First-principles data

[DFT (PBE)] Y2ScAsN4 (Pmm2, no. 25): V/N = 15.6 A^3/atom
[PET-MAD-S 1.6 (machine-learned potential)] paraelectric CsH2PO4, (001) biaxial strain, ε = -1.5%: V/N = 14.2 A^3/atom; vs experimental value: unstrained CsH2PO4 (P21/m): volume = 14.67 Å³/atom (diffraction)
[DFT (PBEsol)] LaY2GaO6 (P3m1, no. 156): density = 6.133 g/cm3, mean NN distance = 2.209 Å, a = 3.641 Å, c lattice constant = 11.38 Å, ⟨d_NN⟩ (Ga site, 4-fold coordination) = 2.084 Å
[SevenNet-l3i5 (machine-learned potential)] VNbO4 (Pmmm, no. 47): wavenumber of the lowest-lying optical phonon at the Brillouin zone centre (negative if imaginary) = -167.1 cm^-1